Computed values

With PBE+D4, we obtain for tellurium-I (remark: without LO-TO splitting) a highest phonon wavenumber at q = 0 (without LO–TO splitting) of 136 cm-1. When Te (P3121) is measured, the highest zone-centre phonon is 140 cm⁻¹ (trigonal, 300 K, Raman scattering).
With SevenNet-l3i5 (machine-learned potential), we obtain for HfTi3TaN5 (space group R3m) (remark: without LO-TO splitting) a highest phonon wavenumber at q = 0 (without LO–TO splitting) of 550 cm-1.
Calculations on ZnCdSi$_2$O$_6$ (space group No. 146) with SevenNet-l3i5 (machine-learned potential) (remark: without LO-TO splitting) yield a highest phonon wavenumber at q = 0 (without LO–TO splitting) of 746 cm-1.
With MACE-MPA-0+D3(BJ) (machine-learned potential), we obtain for Zn$_5$C$_2$Te (space group No. 189) (-1% biaxial strain in the (0001) plane) (remark: without LO-TO splitting) a highest phonon wavenumber at q = 0 (without LO–TO splitting) of 601 cm-1.
Calculations on WGeSi (space group No. 107) with DFT (r2SCAN) (remark: without LO-TO splitting) yield a highest phonon wavenumber at q = 0 (without LO–TO splitting) of 374 cm-1.
Calculations on NiCo$_7$Fe$_2$ (space group No. 156) with SevenNet-l3i5 (machine-learned potential) (remark: without LO-TO splitting) yield a highest phonon wavenumber at q = 0 (without LO–TO splitting) of 413 cm-1.
Calculations on fluorite-type PtGa2 (space group Fm-3m) with PET-OMAD-S (machine-learned potential) (remark: without LO-TO splitting) yield a highest phonon wavenumber at q = 0 (without LO–TO splitting) of 171 cm-1.
Calculations on ZnCd$_2$SeTe$_2$ (space group No. 156) (+1.5% biaxial strain in the (0001) plane) with DFT (r2SCAN) (remark: without LO-TO splitting) yield a highest phonon wavenumber at q = 0 (without LO–TO splitting) of 187 cm-1.